DFT results

Q: What does r²SCAN+rVV10 give for Hf2NbTiO8 (P-42m, #111)?
A: The largest single-site spin moment (m_max) is 0.763 μ_B.

Q: What does DFT-PBE give for CuAlCr4S8 (F-43m, #216) (under 9 GPa)?
A: The largest single-site spin moment (m_max) is 2.826 μ_B.
Experimentally, CuAlCr4S8 (F-43m) at ambient pressure has an ordered moment of 2.2 μB (for Cr, 2 K, powder neutron diffraction).

Task: estimate the PBE+U result for MgEu2CdP3 (C2/m).
Answer: largest single-site spin moment (m_max) 6.730 μ_B

Q: What does DFT-PBEsol give for ScRuFe2O6 (R3, #146) (sheared by +2.25% between the [0001] and [11-20] axes)?
A: The largest single-site spin moment (m_max) is 3.504 μ_B, the energy relative to the unstrained structure is 0.583 meV/atom and the shear stress is 0.835 GPa.

Q: What does DFT-PBE give for TiFeO3 (R3c) (+2.4% uniaxial strain along [0001], other dimensions held)?
A: The largest single-site spin moment (m_max) is 3.318 μ_B, the energy relative to the unstrained structure is 4.541 meV/atom and the uniaxial tensile stress (negative in compression) is 5.614 GPa.
In experiments on unstrained TiFeO3 (ilmenite, R-3), the ordered moment is 4 μB (for Fe).

Q: What does RPBE give for cuprous chromite (CuCrO2) (C2/m, #12) (under 5 GPa)?
A: The largest single-site spin moment (m_max) is 2.640 μ_B.
Measurements on CuCrO2 (R-3m) find an ordered moment of 2.8 μB (for Cr, give or take 0.2, the largest moment of an elliptical helix, at 5 K, by neutron diffraction, on a single crystal).

Task: estimate the revTPSS result for NaCrO2 (C2/m).
Answer: largest single-site spin moment (m_max) 2.729 μ_B

Task: estimate the DFT-PBE result for La4RhNi6Sb6 (Im-3m).
Answer: largest single-site spin moment (m_max) 0.000 μ_B

Task: estimate the DFT-HSE06 result for triclinic copper(II) tungstate (P-1, #2).
Answer: largest single-site spin moment (m_max) 0.766 μ_B
Experiment gives it an ordered moment of 0.67 μB (for Cu).

Q: What does DFT-r2SCAN give for NiCr2P2O10 (P21/c, #14)?
A: The largest single-site spin moment (m_max) is 2.280 μ_B.

Q: What does RPBE give for Fe2IrPd (P4/mmm, #123) ((001) biaxial strain, ε = +1.6%)?
A: The largest single-site spin moment (m_max) is 2.915 μ_B.

Q: What does DFT-PBEsol give for a sheet of VNBr?
A: The largest single-site spin moment (m_max) is 1.058 μ_B.

Q: What does LAK give for CdMnSe2 (Cm, #8) ((010) biaxial strain, ε = +1.6%)?
A: The largest single-site spin moment (m_max) is 4.367 μ_B.

Task: estimate the PBE+U result for V4Fe2O9F3 (P1).
Answer: largest single-site spin moment (m_max) 4.300 μ_B

Task: estimate the DFT-r2SCAN result for Ca2CrPO6 (Cmc21, #36).
Answer: largest single-site spin moment (m_max) 2.790 μ_B

Task: estimate the DFT-HSE06 result for brezinaite (Cr3S4) (C2/m, #12) (remark: not the ground state).
Answer: largest single-site spin moment (m_max) 3.288 μ_B
In experiments on it, the ordered moment is 2.3 μB (monoclinic, for Cr, neutron diffraction).

Q: What does DFT-PBE give for orthorhombic perovskite lanthanum chromium oxide (remark: not the ground state)?
A: The largest single-site spin moment (m_max) is 2.341 μ_B.
Experimentally, LaCrO3 (Pnma) has an ordered moment of 2.45 μB (for Cr, 4.2 K).

Task: estimate the SCAN result for manganese(II) selenide (MnSe) (I-4m2, #119).
Answer: largest single-site spin moment (m_max) 4.173 μ_B

Q: What does DFT-PBEsol give for Ca3Mg3Gd2 (R-3m, #166) ((0001) biaxial strain, ε = -1.2%)?
A: The largest single-site spin moment (m_max) is 6.931 μ_B, the energy relative to the unstrained structure is 2.230 meV/atom and the mean in-plane normal stress in the tension-positive convention is -0.886 GPa.

Task: estimate the DFT-r2SCAN result for Ba6Ru2CoO12 (Cm, #8).
Answer: largest single-site spin moment (m_max) 2.660 μ_B

Task: estimate the DFT-PBE result for FeCo2Ni (Pmm2, #25) (remark: doubtful).
Answer: largest single-site spin moment (m_max) 2.654 μ_B

Task: estimate the DFT-PBEsol result for MgCo3O4 (Pm).
Answer: largest single-site spin moment (m_max) 2.525 μ_B

Task: estimate the DFT-PBEsol result for MnTa2O6 (P42/mnm) (on the lattice of MgTa2O6).
Answer: largest single-site spin moment (m_max) 3.913 μ_B

Q: What does DFT-PBEsol give for MnNi2 (I4/mmm) (remark: not the ground state; doubtful)?
A: The largest single-site spin moment (m_max) is 0.568 μ_B.

Q: What does DFT-PBE give for SrCo3O4 (Pm-3m, #221)?
A: The largest single-site spin moment (m_max) is 2.536 μ_B, the arithmetic mean of the Voigt and Reuss shear moduli is 26.69 GPa, the Young's modulus E in the Hill approximation is 75.24 GPa, the single-crystal elastic constant C11 is 183.2 GPa, the single-crystal elastic constant C12 is 116.3 GPa and the single-crystal elastic constant C44 is 22.94 GPa.

Q: What does DFT-r2SCAN give for SrVF7 (P21/m, #11)?
A: The largest single-site spin moment (m_max) is 0.000 μ_B.

Task: estimate the DFT (LDA) result for Cd2MnTe3 (Cm, #8) (under uniaxial strain of +2% in the [010] direction).
Answer: largest single-site spin moment (m_max) 4.561 μ_B

Task: estimate the PBE+U result for Gd3Fe11B4 (P6/mmm, #191).
Answer: largest single-site spin moment (m_max) 7.060 μ_B

Q: What does DFT-PBE give for YFeCo3C (P6/mmm, #191)?
A: The largest single-site spin moment (m_max) is 2.690 μ_B.

Q: What does PBE+U give for Li6NiV2F18 (C2/m, #12)?
A: The largest single-site spin moment (m_max) is 1.820 μ_B.

Task: estimate the LDA+U result for Na2FeO3 (Cmc21, #36) ((001) biaxial strain, ε = +1%).
Answer: largest single-site spin moment (m_max) 3.212 μ_B, energy relative to the unstrained structure 0.930 meV/atom and mean in-plane normal stress in the tension-positive convention 1.132 GPa

Task: estimate the DFT-PBE result for TiCrNi2C2 (P-62m, #189).
Answer: largest single-site spin moment (m_max) 0.930 μ_B